Computed values

Compound	Symmetry	Method	Result	lab value
Ca3Si2O7	P21/c	r²SCAN, at 300 K with vibrations	volume at 300 K with vibrations by r2SCAN 13.57 Å³ per atom	volume 13.35 Å³/atom (diffraction)
wurtzite-stannite copper zinc silicon sulfide	-	time-dependent r²SCAN	main peak of electron energy loss by TDDFT 19.7 eV	-
hexagonal Ni3La7	P63mc	DFT (PBEsol)	formation energy -0.20 eV per atom	-
tetragonal CuGdEuO4	I4mm	r²SCAN+U	largest atomic moment 6.84 μB; magnetisation 0.00 T; lead of parallel spins over the best other order -58 meV per magnetic atom	-